zinc blende AlP (110), d_slab = 15.5 Å by DFT (PBE) → electron affinity (EA) 4.5 eV
Ta2NbN3 in P-6m2, sulfur-on-nitrogen substitution (S_{N}) (next to 3 Nb and 3 Ta), site fraction 1/12 by DFT (PBE) → electronic DOS in a window of about ±0.4 eV centered on the Fermi energy 0.113 states/eV per atom
NbWS3Se in P3m1 by LDA (VWN) (remark: doubtful) → electronic DOS in a window of about ±0.4 eV centered on the Fermi energy 0.385 states/eV per atom
MoN in P63/mmc, neutral molybdenum vacancy (V_{Mo}) (site 1 of 2), 32-atom host supercell, N-rich regime by DFT (PBEsol) (remark: doubtful) → formation enthalpy 0.2 eV
AlSb2BiTe5 in P3m1, neutral Te-on-Bi antisite, 36-atom cell, from the pure elements by DFT-LDA (remark: doubtful: it includes the strain energy of another functional's geometry) → formation enthalpy 0.5 eV
In4SbAs3 in P-43m by r2SCAN meta-GGA → theoretical E_LUMO − E_HOMO 0.000 eV
InAlCTe (11-20) in R3m, d_slab = 7.1 Å by DFT (PBE) → electron affinity (EA) 4.1 eV
ordered InP0.25As0.5Sb0.25 in Pmm2, neutral indium vacancy (V_{In}) (next to 2 As and 2 P), pure-element reservoirs, 32-atom supercell by r2SCAN+D3(BJ)-ATM (remark: doubtful: it includes the strain energy of another functional's geometry) → formation enthalpy 4.1 eV
CdI2-type PtSe2 by PBE+D3(BJ) → enthalpy of formation -0.4 eV per atom
ordered CdSe0.25Te0.75 in R3m, mercury-on-cadmium substitution (Hg_{Cd}) (site 3 of 4), site fraction 1/16 by DFT (PBEsol) → a 4.527 angstrom, length of lattice vector c 44.26 angstrom, average distance from the dopant site to its 4 nearest neighbors 2.755 angstrom, relative change in volume per atom 0.181 %
NiCuSe2S2 (110) in P2/m, d_slab = 5.8 Å by SevenNet-l3i5 (machine-learned potential) → E_surf 0.1 J/m²
CaTlScN2 (11-20) in R3m, d_slab = 6.8 Å by rev-vdW-DF2 → theoretical E_gap 1.3 eV
PdSeS in Pca21 by PET-OMAD-S (machine-learned potential) → enthalpy of formation -0.3 eV per atom
ordered Sn0.75Si0.25SSe in P1 by MACE-MPA-0 (machine-learned potential) → B_0 14 GPa
BiPd (11-20) in P63/mmc, d_slab = 13.0 Å by PW91 (remark: doubtful: it includes the strain energy of another functional's geometry) → E_surf 0.7 J/m²
LiNbO3 (001) in C2/c, d_slab = 9.8 Å by HSEsol → theoretical E_gap 4.1 eV; vs measured: bulk LiNbO3 (R3c): band gap = 3.88 eV (UV absorption edge)
TiRhCoAl in P4mm by revPBE (remark: doubtful: it includes the strain energy of another functional's geometry) → enthalpy of formation -0.7 eV per atom
hexagonal perovskite RbNiCl3, neutral nickel vacancy (V_{Ni}), 30-site supercell by vdW-DF-cx (remark: not the ground state) → theoretical maximum gap around the Fermi energy 0.463 eV, theoretical E_LUMO − E_HOMO 0.000 eV
clausthalite (PbSe), (001) surface, d_slab = 18.5 Å by r2SCAN meta-GGA → ionization potential 4.6 eV
ordered Sc0.75In0.125Al0.125N in Pmmm by DFT (PBE) → a 3.183 angstrom, unit cell dimension b 6.340 angstrom, length of lattice vector c 9.036 angstrom
GeSSe in P2/m, atomically thin sheet, layer number N = 1 by PBE+D3 (remark: doubtful: so small a gap may close between the k-points) → theoretical E_gap 0.0 eV
TiMoN2 in P-6m2 by PET-OMAD-S (machine-learned potential) (remark: without LO-TO splitting) → top zone-centre optical mode 649 1/cm
LuSc3Au4Sn4 in P-43m by r2SCAN+rVV10 → polycrystalline transverse sound velocity 2.324 km/s, Debye temperature from elastic wave velocities 272.8 K
chalcopyrite GaP0.5As0.5 (110) in I-42d, d_slab = 17.7 Å by PBE+D3 → theoretical direct gap E_g,dir 1.260 eV; vs measured: GaP0.5As0.5 (alloy, F-43m): smallest direct gap = 2.04 eV (polycrystal, 1e+17 carriers per cm³, 300 K, electroreflectance)